Y₃Mg₂Ca(110) surface (P4/mmm), 5.3 Å thick film | SG4 (remark: doubtful: it includes the strain energy of another functional's geometry) | surface energy per unit area 0.89 J/m2
B2 VRu (Pm-3m), In substituting for V, 1 in 16 | PBEsol | substitutional energy 0.32 eV
R-Nb2O5 (C2/m) | HSE06 | theoretical band gap 3.86 eV [observed: Nb2O5 (orthorhombic T-phase, Pbam): band gap = 3.42 eV (powder, UV-vis spectroscopy)]
Fe2CoSn (F-43m), Pb substituting for Sn, 1 in 8 | r2SCAN | near-Fermi-level density of states (DOS, window half-width ≈ 0.4 eV) 0.712 states/eV per atom | spin polarization near EF -52.33 % | net spin magnetic moment per cell 51.84 Bohr magnetons | maximum local spin moment 2.970 Bohr magnetons